We ran r²SCAN on Sc5MoN6 [C2/m, no. 12] and found that its volume per atom is 11.1 Å3/atom.

When NbNiRh [Amm2, no. 38] is calculated with r²SCAN, the volume per atom is 14.0 Å3/atom.

We ran r²SCAN on Sc4RuCu2Zn [R-3m, no. 166] and found that its volume per atom is 17.2 Å3/atom.

When Ca3MgAl8 [R3m, no. 160] is calculated with r²SCAN, the volume per atom is 20.5 Å3/atom.

When K8SnP4 [Fd-3m, no. 227] is calculated with r²SCAN+rVV10, the volume per atom is 32.7 Å3/atom.

When KCaHgCl5 [C2/c, no. 15] is calculated with r²SCAN+rVV10, the volume per atom is 29.7 Å3/atom.

When Fr2NaAlAs2 [Ibam, no. 72] is calculated with r²SCAN+rVV10, the volume per atom is 31.7 Å3/atom.

When Ag7Au3Zn [P3m1] is calculated with r²SCAN, the volume per atom is 18.0 Å3/atom.

When CsRbMnF5 [Pmmm] is calculated with r²SCAN+U, the volume per atom is 20.2 Å3/atom.

When Rh4Sn3Sb [Pm, no. 6] is calculated with r²SCAN, the volume per atom is 18.6 Å3/atom.

When CaMn4O8 [P-1] is calculated with r²SCAN+U, the volume per atom is 12.7 Å3/atom.

We ran r²SCAN on Zr6Ga2Al [P-62m] and found that its volume per atom is 21.0 Å3/atom.

We ran r²SCAN on FeCoP [P-62m, no. 189] and found that its volume per atom is 10.7 Å3/atom.

We ran r²SCAN+rVV10 on C12H12CrO6 [R3c, no. 161] and found that its volume per atom is 9.6 Å3/atom.

When HfIrSi [Pnma, no. 62] is calculated with r²SCAN, the volume per atom is 15.7 Å3/atom.

When MgNpO4 [Cmmm, no. 65] is calculated with r²SCAN+U, the volume per atom is 12.3 Å3/atom.

We ran r²SCAN on Ti15Si9C [P63mc, no. 186] and found that its volume per atom is 14.7 Å3/atom.

We ran r²SCAN+rVV10 on MgHgCl4 [C2/m] and found that its volume per atom is 23.9 Å3/atom.

When C19H15NO5 [P-1, no. 2] is calculated with r²SCAN+rVV10, the volume per atom is 9.4 Å3/atom.

We ran r²SCAN on AgSbOSe [P21] and found that its volume per atom is 22.6 Å3/atom.

When BaPdAu2 [R-3m] is calculated with r²SCAN, the volume per atom is 25.6 Å3/atom.

When Y2Fe5B4 [Fmmm, no. 69] is calculated with r²SCAN, the volume per atom is 11.9 Å3/atom.

We ran r²SCAN on HfZr2Ni3PdAs4 [Pm, no. 6] and found that its volume per atom is 16.5 Å3/atom.

We ran r²SCAN on LaY2Ru2 [P4/mbm, no. 127] and found that its volume per atom is 23.0 Å3/atom.

We ran r²SCAN on Li4Pa3NpSe8 [R-3m, no. 166] and found that its volume per atom is 23.7 Å3/atom.

We ran r²SCAN+rVV10 on Tl3Ce3GeSe8 [R-3m, no. 166] and found that its volume per atom is 30.9 Å3/atom.

When Pd3VTe4 [R3m, no. 160] is calculated with r²SCAN+rVV10, the volume per atom is 26.5 Å3/atom.

We ran r²SCAN on BaAg2In4 [Cmmm] and found that its volume per atom is 26.6 Å3/atom.

When BaIn2Sn9 [R-3m] is calculated with r²SCAN, the volume per atom is 30.6 Å3/atom.

We ran r²SCAN on ferroelectric LiNbO3 [R3c] and found that its volume per atom is 10.6 Å3/atom. Measurements on it find a volume of 10.62 Å³/atom (293 K, diffraction).

We ran r²SCAN on Rb2KEuF6 [P21/c, no. 14] and found that its volume per atom is 20.3 Å3/atom.

When Ca3Mn2O7 [I4/mmm, no. 139] is calculated with r²SCAN+U, the volume per atom is 11.0 Å3/atom. In the lab, Ca3Mn2O7 (Cmcm) shows a volume of 11.21 Å³/atom (diffraction).